Calculated properties

When CSe2 (carbon diselenide) (No. 62) is calculated with DD-PBE0+SOC, the theoretical E_gap is 3.5 eV. When inverse Heusler CoFe2Si is calculated with LDA, the theoretical E_gap is 0.0 eV. We ran HSE06 on Sr6SbP5 (No. 157) (in the unit cell of Ca6SbP5) and found that its theoretical E_gap is 1.0 eV. We ran PBEsol+DMFT on VCuIn2S4 (No. 38) and found that its theoretical E_gap is 0.0 eV. When C6H10N2O4 (No. 72) (at 4.5 GPa) is calculated with LDA, the theoretical E_gap is 1.3 eV. We ran HSE06 on SbIn3S4Te2 (Cm) and found that its theoretical E_gap is 2.3 eV. We ran mBJ on CdSb2O6 (No. 162) and found that its theoretical E_gap is 3.7 eV. In the lab, it shows an optical gap of 3.48 eV (at an unstated temperature, from a diffuse-reflectance Tauc plot, on a powder). When Ga2PtLa (No. 65) is calculated with HSE06, the theoretical E_gap is 0.0 eV. We ran HSE06 on FeSc2CaO6 (No. 148) and found that its theoretical E_gap is 3.0 eV. We ran r²SCAN on Al4PtRu3 (No. 166) (under biaxial strain of +1.5% in the (0001) plane, other dimensions fixed) and found that its theoretical E_gap is 0.0 eV. When Al5PSb4 (No. 160) (under biaxial strain of +1.5% in the (0001) plane, other dimensions fixed) is calculated with r²SCAN, the theoretical E_gap is 0.6 eV. When TaAlPb2O6 (No. 123) (P4/mmm-type order, 33% pairs of dissimilar atoms) is calculated with LDA, the theoretical E_gap is 1.5 eV. When B4PAsSb2 (No. 38) (at 1 GPa) is calculated with LDA, the theoretical E_gap is 0.7 eV. We ran HSE06+D3(BJ) on C2N2Se (No. 64) and found that its theoretical E_gap is 4.9 eV. We ran GGA-PBEsol on PaAsSe (No. 129) and found that its theoretical E_gap is 0.0 eV. When AlPTe2Se2 (No. 1) is calculated with AM05, the theoretical E_gap is 0.6 eV. We ran HSE06 on CrRaS2 (No. 129) (spin-polarized, FM) (remark: doubtful) and found that its theoretical E_gap is 1.0 eV. When Sb3Ga2P2As3 (No. 8) is calculated with HSE06, the theoretical E_gap is 0.0 eV. When HfLi2K2S4 (No. 12) is calculated with HISS, the theoretical E_gap is 2.9 eV. When FeLa2BaS5 (No. 140) (spin polarization neglected) is calculated with MS-B86bl, the theoretical E_gap is 0.0 eV. We ran GGA-PBEsol on alpha-strontium monoaluminate (-1.5% equibiaxial strain in (100)) and found that its theoretical E_gap is 4.3 eV. As measured, unstrained SrAl2O4 (P21) has a band gap of 6.5 eV. When SnMnTl4F12 (No. 166) is calculated with r²SCAN, the theoretical E_gap is 2.7 eV. We ran LDA on Mo2As2P (No. 8) and found that its theoretical E_gap is 0.0 eV. When NbV4Ir (F-43m) (on the lattice of NbV4Co) is calculated with HISS, the theoretical E_gap is 0.0 eV.